{"compound": "BaMn2P2", "space_group": "No. 139", "measured": "volume 21.29 Å³/atom (diffraction)", "method": "r²SCANh", "mean atomic volume [Å³ per atom]": 21.9}
{"compound": "Bi2Ge3O9", "space_group": "No. 176", "measured": "volume 14.86 Å³/atom (diffraction)", "method": "revPBE", "mean atomic volume [Å³ per atom]": 16.8}